DFT results

With DFT-HSE06, we obtain for AgAuIn4 in P-3m1 (superlattice with 2/2 periodicity) a bulk modulus K of 52 GPa.
With DFT-r2SCAN, we obtain for Fe6RuIr in P-6m2 (superlattice with 1/1 periodicity) a density of states N(E) averaged over approximately E_F ± 0.4 eV of 1.179 states/eV per atom.
Calculations on U2SOTe2 in P-4m2 (superlattice with 1/1 periodicity) with DFT-PBEsol yield a heat of formation of -1.3 eV/atom.
With DFT-r2SCAN, we obtain for ordered GeAs0.5P0.5 in Aem2 (superlattice with 4/4 periodicity) a density of states N(E) averaged over approximately E_F ± 0.4 eV of 0.236 states/eV per atom.
Calculations on Ti2W4MnCo in P-4m2 (superlattice with 1/1 periodicity) with vdW-DF2 yield a calculated bandgap of 0.0 eV.
With GW (G₀W₀@HSE06), we obtain for Zn2In2As2SeS in Pm (superlattice with 1/1 periodicity) a calculated bandgap of 1.1 eV.
Calculations on MnWP2 in P63/mmc with TASK yield a calculated bandgap of 0.0 eV.
With BEEF-vdW, we obtain for Ba2SrMgSe4 in P2/m a directional harmonic mean hole mass ⟨1/m_h*⟩⁻¹ of 0.458 m_0.
With PET-OMat-S (machine-learned potential), we obtain for Sb3TeS in P2/m (superlattice with 1/1 periodicity) a mean atomic volume of 29 Å³ per atom.
Calculations on Rb2Zn2AsP in P-3m1 (superlattice with 2/2 periodicity) with DFT-HSE06 yield a CBM effective mass of 0.13 m_0.
Calculations on AgInSeTe in R3m with DFT-PBEsol yield a heat of formation of -0.2 eV/atom.
With DFT-PBEsol, we obtain for MnCrB4 in P6/mmm (2 + 2 superlattice) a magnetic moment per atom of 0.4 μB/atom.
Calculations on YCu2Ni2In in Imm2 (superlattice with 1/1 periodicity) with DFT-r2SCAN yield a mean separation ⟨d⟩ between copper and its 6 closest neighbors of 2.500 Å.
Calculations on BaSe2Te in P-421m with DFT-HSE06 yield a heat of formation of -1.2 eV/atom.
With DFT-r2SCAN, we obtain for SbNbO4 in Cmc21 a heat of formation of -2.3 eV/atom.
With DFT-HSE06, we obtain for YNiPtB2C in Cmme (superlattice with 1/1 periodicity) a calculated bandgap of 0.0 eV.
Calculations on Hf6SnGeN2 in C2/m (superlattice with 2/2 periodicity) with DFT-r2SCAN yield a density of states N(E) averaged over approximately E_F ± 0.4 eV of 0.401 states/eV per atom.
With DFT-r2SCAN, we obtain for ordered Al0.5In0.5Se in Pmmm (superlattice with 3/3 periodicity) a calculated density of 5.187 g/cm³, a ⟨d_NN⟩ of 2.632 Å, a length of lattice vector a of 3.656 Å, a b-axis length of 5.685 Å, a lattice parameter c of 13.85 Å and a mean separation ⟨d⟩ between indium and its 6 closest neighbors of 3.224 Å.
With DFT-r2SCAN, we obtain for TaSbRh6 in P4/mmm (superlattice with 2/2 periodicity) a calculated density of 12.93 g/cm³, a ⟨d_NN⟩ of 2.722 Å, a length of lattice vector a of 3.890 Å, a lattice parameter c of 15.62 Å, a mean separation ⟨d⟩ between tantalum and its 12 closest neighbors of 2.731 Å and a mean separation ⟨d⟩ between antimony and its 12 closest neighbors of 2.778 Å.
With PBE0, we obtain for BaMg2Sb2 in I4/mmm a calculated bandgap of 1.6 eV.
Calculations on Ca2Ni3CuSiGe in P3m1 (superlattice with 1/1 periodicity) with SevenNet-0 (machine-learned potential) yield an elastic stiffness constant C44 of 15.55 GPa, a Γ-point frequency of the computational cell's topmost phonon branch of 347.1 cm^-1, a Poisson's ratio (Voigt–Reuss–Hill average) of 0.296, an aggregate compressional wave velocity V_P of 4.628 km/s, a transverse elastic wave velocity in the polycrystal of 2.492 km/s and an elastic Debye temperature θ_D of 317.7 K.
Calculations on RbEuO2 in R-3m with DFT-PBEsol yield a length of lattice vector a of 3.548 Å, a lattice parameter c of 19.32 Å, a calculated density of 6.373 g/cm³, a ⟨d_NN⟩ of 2.491 Å and a mean separation ⟨d⟩ between rubidium and its 6 closest neighbors of 2.908 Å. In experiments on it, a = 3.572, c = 19.53 Å (diffraction).
With EAM (force field), we obtain for Co3Pt in Pmmn a mean atomic volume of 12 Å³ per atom.
Calculations on MgZnC in P4/nmm (superlattice with 1/1 periodicity) with DFT-HSE06 yield a calculated bandgap of 1.5 eV.